Calculated properties

Compound; Symmetry; System; measured; Functional; Remark; Result
germanium(IV) sulfide; P2_1/c; same cell size and shape as SiS2; -; r2SCANh; -; calculated minimum direct band gap 3.587 eV
Ga3Al2As5; I-4m2; uniaxial [100] strain of -1.5%; Al0.40Ga0.60As (alloy, F-43m): band gap 1.92 eV (film, 296 K, band-edge photoluminescence peak energy, composition by AES); DFT-HSE06; doubtful: the k-mesh, or the interpolation on it, may be too coarse; calculated minimum direct band gap 1.873 eV
cadmium metavanadate; Amm2; same cell size and shape as ZnV2O6; -; DFT-PBEsol; -; calculated minimum direct band gap 1.498 eV
β-tellurium dioxide; Pbca; -; optical gap 3.7 eV (optical absorption); DFT (LDA); -; calculated minimum direct band gap 2.220 eV
SrAg2GeS2Se2; P1; -; -; evGW@r2SCAN; -; calculated minimum direct band gap 1.294 eV
GeSb2Te4; -; sheet, +2% uniaxial strain along a shortest lattice vector, other dimensions held; -; HSE06@PBE; -; calculated minimum direct band gap 0.718 eV
Mg3Zn2Te5; Cm; -; -; DFT-r2SCAN; -; calculated minimum direct band gap 2.461 eV
C5H6N2O5; P-1; at 3 GPa; -; MS1; -; calculated minimum direct band gap 2.717 eV
Mg2Zn2S3Se; Cmm2; -; -; B1WC; -; calculated minimum direct band gap 3.363 eV
GaSeBr7; Pc; -; -; GW (G0W0 from PBEsol); -; calculated minimum direct band gap 3.807 eV
α-cristobalite germania; -; -; GeO2 (rutile, P42/mnm): band gap 4.6 eV (single crystal, spectroscopic ellipsometry); evGW@r2SCAN; -; calculated minimum direct band gap 7.666 eV
BaCu2SiTe4; I222; -; -; DFT-HSE06; -; "calculated minimum direct band gap 0.764 eV; median of the optical transition energies 4.976 eV"
MgCdSeTe; R3m; (10-10) in-plane biaxial strain of +1%; -; DFT-PBEsol; -; calculated minimum direct band gap 0.847 eV
Sn3PtS6Se2; P3m1; -; -; HLE17; -; calculated minimum direct band gap 1.478 eV
H4GeNCl3; R3; same cell size and shape as H4SnNCl3; -; r2SCAN+rVV10; -; calculated minimum direct band gap 3.265 eV
tetradymite (Bi2Te2S); R-3m; -; band gap 0.22 eV (polycrystal, from the Seebeck coefficient against temperature); M06-SX; -; calculated minimum direct band gap 0.834 eV
Cu2HgTiS4; I-42m; -; -; PBE0; -; calculated minimum direct band gap 2.178 eV
Pb3Zn2STe4; R3m; -; -; DFT-HSE06; -; calculated minimum direct band gap 1.404 eV
BAlN2; Pca21; -; -; PBE0; -; calculated minimum direct band gap 6.753 eV
cubic BaSnO3; Pm-3m; at 2 GPa; BaSnO3 (cubic perovskite, Pm-3m) at ambient pressure: smallest direct gap 3.1 eV (single crystal, optical transmission); DFT-HSE06; -; calculated minimum direct band gap 3.206 eV
Tl2CdGeO4; I-4; same cell size and shape as K2CdGeO4; -; DFT-PBEsol; -; calculated minimum direct band gap 1.970 eV
Ta2SnO6; C2/c; -1.5% biaxial strain in the (010) plane; -; SCAN+rVV10; -; calculated minimum direct band gap 2.440 eV
ε-bismuth(III) oxide; -; -; Bi2O3 (β, tetragonal, P-421c): band gap 2.58 eV; GW (G0W0 from r2SCAN); -; "calculated minimum direct band gap 3.283 eV; median of the optical transition energies 7.060 eV"
InB4PSb4; I-4; -; -; evGW0@r2SCAN; -; calculated minimum direct band gap 1.644 eV
PbZn6S7; R3m; same cell size and shape as CdZn6S7; -; DFT-PBEsol; -; calculated minimum direct band gap 1.205 eV
VS2H; R3m; -; -; B1WC; -; calculated minimum direct band gap 3.074 eV
wurtzite indium(III) phosphide; -; +0.75% shear, axes [0001] and [1-100]; InP (P63mc): band gap 1.42 eV (nanostructure, 300 K, photoluminescence), hole mass 0.81 m_e (nanostructure, along c, magneto-photoluminescence up to 29 T); DFT-HSE06; -; "calculated minimum direct band gap 1.470 eV; hole conductivity effective mass (directional harmonic mean) 0.226 m_e; E_strain 0.137 meV atom⁻¹; shearing stress (τ) 0.223 GPa"
MgZn5Se2Te4; P3m1; -; -; DFT-r2SCAN; -; calculated minimum direct band gap 1.255 eV
CdZn4S2Se3; R3m; (0001) in-plane biaxial strain of -2.4%; -; DFT-HSE06; -; "calculated minimum direct band gap 2.324 eV; E_strain 11.13 meV atom⁻¹; mean in-plane stress (negative in compression) -3.209 GPa"
Ag2SiSeTe2; Cmc2_1; (100) in-plane biaxial strain of -1.6%; -; DFT-HSE06; -; calculated minimum direct band gap 1.547 eV
CH5NS2; Pc; at 4 GPa; -; DFT (LDA); -; calculated minimum direct band gap 1.163 eV
Sn5SSe3Te; I4mm; -; -; r2SCANh; doubtful; calculated minimum direct band gap 0.454 eV